Calculations on LiLaSb2O7 (I-4m2) with PET-OMat-S (machine-learned potential) yield a bulk modulus of 70 GPa.
With GGA-PBEsol, we obtain for ZrTiO4 (I-4m2) (+1% uniaxial strain along [110], other dimensions held) a calculated smallest direct gap of 2.463 eV. Experiment gives unstrained ZrTiO4 (alloy, Pbcn) a band gap of 3.65 eV (diffuse reflectance at room temperature).
With PBE+U, we obtain for monoclinic LiCoTi2F11 (C2/m) a largest spin moment on one atom of 2.810 μB.
With GGA-PBEsol, we obtain for BaZr3O6 (P4/mmm) a volume of 14.0 Å³ per atom.
Calculations on orthorhombic TiGeO4 (Pmmm) (-1% [100] uniaxial strain) with GGA-PBE yield a longest distance from Ge to its first shell of neighbours of 2.002 Å and a mean transverse strain of 0.350 %.
Calculations on rhombohedral ordered Mg0.5Zn0.5Se (R-3m) (0.5 GPa) with PET-MAD-S 1.6 (machine-learned potential) yield a volume of 19.6 Å³ per atom.
With GGA-PBE, we obtain for tetragonal monostrontium ruthenate (I4/mcm) (remark: doubtful) a largest spin moment on one atom of 1.270 μB. Experimentally, SrRuO3 (Pnma) has an ordered moment of 1.4 μB (for Ru, neutron powder diffraction).
Calculations on orthorhombic titanium monosilicide (Cmmm) (ε_biax = +3% in the (100) plane) with r²SCAN yield a density of states within about 0.2 eV of the Fermi level of 0.565 states/eV per atom and a mean in-plane stress, positive in tension of 5.487 GPa.
Calculations on trigonal ZnAl2SnO6 (P-3m1) (ε_biax = -2% in the (0001) plane) with PBE+D3(BJ) yield a strain normal to the (0001) plane of 3.011 %.
With r²SCAN, we obtain for tetragonal MoRe2O9 (P4/mmm) a calculated band gap of 0.00 eV.
Calculations on rhombohedral ordered Ge0.4Si0.6 (R-3m) (ε_biax = +4.5% in the (11-20) plane) with DFT-LDA yield a volume of 21.9 Å³ per atom.
With GGA-PBEsol, we obtain for CuAu-ordered GaSb0.5As0.5 (ε_biax = -0.8% in the (100) plane) a volume of 25.5 Å³ per atom.
With PET-MAD-S 1.6 (machine-learned potential), we obtain for rhombohedral Li4GaBSb2 (R-3m) (3 GPa) a volume of 16.1 Å³ per atom.
Calculations on monoclinic PtIr2NiSi4 (Pm) with PET-OMat-S (machine-learned potential) yield a lowest optical phonon at the zone centre (negative if imaginary) of 82.15 cm⁻¹.
Calculations on orthorhombic ordered HfSn0.5Si0.5O4 (Cmm2) (ε_biax = +0.75% in the (010) plane) with MACE-MPA-0 (machine-learned potential) yield an energy relative to the unstrained cell of 1.939 meV/atom and a mean in-plane stress, positive in tension of 3.621 GPa.
Calculations on wurtzite GaN (P63mc) (+4.5% shear strain between [1-100] and [0001]) with GGA-PBEsol yield a mean distance to the nearest neighbour of 1.939 Å, a shortest distance from Ga to its first shell of neighbours of 1.937 Å and a longest distance from Ga to its first shell of neighbours of 1.956 Å.
With GGA-PBEsol, we obtain for an atomically thin sheet of BiInSb4Te9 (biaxial in-plane strain ε = +0.8%) a calculated smallest direct gap of 0.769 eV.
Calculations on an atomically thin sheet of niobium(IV) selenide (biaxial in-plane strain ε = +2.4%) with MACE-MPA-0 (machine-learned potential) yield an energy relative to the unstrained cell of 11.83 meV/atom and a mean in-plane stress, positive in tension of 2.260 N/m.
Calculations on tetragonal CdCo2GeO5 (P4/nmm) with PBE+U yield a net magnetic moment of 0.00 μB per atom.
Calculations on monoclinic ScYSi2O7 (C2) with GGA-PBEsol yield a volume of 12.1 Å³ per atom.
Calculations on Zr3NbTi4Si8 (Pmm2) with MACE-MPA-0 (machine-learned potential) yield a volume of 16.1 Å³ per atom.
Calculations on trigonal ordered CuGa0.5Al0.5O2 (P-3m1) with GW (G₀W₀@PBEsol) yield a calculated band gap of 2.55 eV. In the lab, CuGa0.5Al0.5O2 (alloy, R-3m) shows a band gap of 2.84 eV (optical absorption).
With rVV10, we obtain for InBNP (P-6m2) an elastic constant C33 of 22.27 GPa, an elastic constant C44 of 2.39 GPa and a Poisson's ratio (Hill average) of 0.330.
Calculations on ZrCoP (Pnma) with GGA-PBE yield a net magnetic moment of 0.00 μB per atom.
With MACE-MPA-0 (machine-learned potential), we obtain for LiGaTe2 (R3m) a shear modulus (Hill average) of 10.24 GPa, a Young's modulus (Hill average) of 27.25 GPa, an elastic constant C11 of 41.81 GPa, an elastic constant C12 of 22.39 GPa, an elastic constant C13 of 15.61 GPa and an elastic constant C33 of 49.33 GPa.
With GGA-PBEsol, we obtain for B1 magnesium monosulfide (-1% [001] uniaxial strain) a static dielectric constant of 14.4. Experimentally, unstrained MgS (rock salt, Fm-3m) has a static permittivity of 11.
With DFT-LDA, we obtain for hexagonal Ru5Ni (P-6m2) a volume of 12.7 Å³ per atom.
Calculations on tetragonal ordered Hf0.75Zr0.25SiS (I4mm) (ε_biax = -1.6% in the (100) plane) with GGA-PBE yield a volume of 16.5 Å³ per atom.
With rSCAN, we obtain for orthorhombic GeS (Pnma) (+3% biaxial strain in the (100) plane) a calculated smallest direct gap of 1.736 eV. When unstrained GeS (Pnma) is measured, the smallest direct gap is 1.6 eV (single crystal, room-temperature absorption).
Calculations on Na2TaNbO6 (R3) with SevenNet-l3i5 (machine-learned potential) yield a shear modulus (Hill average) of 51.71 GPa, a Young's modulus (Hill average) of 134.0 GPa, an elastic constant C11 of 198.2 GPa, an elastic constant C12 of 71.29 GPa, an elastic constant C13 of 66.17 GPa and an elastic constant C33 of 179.4 GPa.
Calculations on orthorhombic Ca2CdSb (Amm2) (lattice parameters set to Ca2GaSb values) with DFT-LDA yield a density of states within about 0.2 eV of the Fermi level of 0.277 states/eV per atom and a mean Fermi velocity of 4.557 10⁵ m/s.
With DFT-LDA, we obtain for rhombohedral ordered Sc0.75Ga0.25N (R-3m) (lattice parameters set to Sc3InN4 values) a mean electron effective mass of 0.35 electron masses.